Within PBEsol, Sr6S5 (C2/m) (on the lattice of Ca6S5) is found to have a calculated band gap of 0.00 eV.
Within HSE06, Cd1 Pb3 S1 Se3 (Cm) is found to have a lowest optical phonon at the zone centre (negative if imaginary) of 36.49 cm⁻¹.
ordered Si₀.₅Ge₀.₅O₂ (Pnc2) was studied in LDA, where its energy of formation equals -2.58 eV per atom.
Within PET-OMAD-S (machine-learned potential), Pt2Mo-type VNi₂ (Immm) ((001) plane strained biaxially by -0.8%) is found to have a volume of 10.9 Å³ per atom. Measurements on unstrained VNi2 (Immm) find a volume of 11.57 Å³/atom (diffraction).
Within r2SCAN, Cu4 Fe1 S4 (I4̄2m) (under an applied pressure of 4.5 GPa) is found to have a net moment of 0.44 μB per atom.
Within PBEsol+D3, SrB2C2 (I4/mcm) (remark: doubtful: the gap is so narrow that the bands may be inverted) is found to have a mean electron mass of 0.78 electron masses.
Within HSE06, Cd1 Mg2 O3 (C2/c) is found to have a calculated smallest direct gap of 3.358 eV.
Ag1 In1 Sc2 (P4/mmm) (under an applied pressure of 1 GPa) was studied in HSE06 (remark: doubtful; without LO-TO splitting), where its top optical phonon equals 225 cm⁻¹.
Within SOGGA11-X, F6 Ra1 Sn1 (R3̄) (under an applied pressure of 12 GPa) is found to have a calculated band gap of 10.12 eV.
Ir2 Sm1 Sn2 (I4/mmm) was studied in TM, where its volume equals 21.3 Å³ per atom.
O8 Si1 Sn6 (F4̄3m) was studied in r2SCAN, where its mean electron mass equals 0.47 electron masses.
C1 N1 Ru2 W2 (Imm2) (with the lattice vectors of Ti₂Ru₂CN) was studied in HSE06, where its density of states within about 0.2 eV of the Fermi level equals 0.414 states/eV per atom.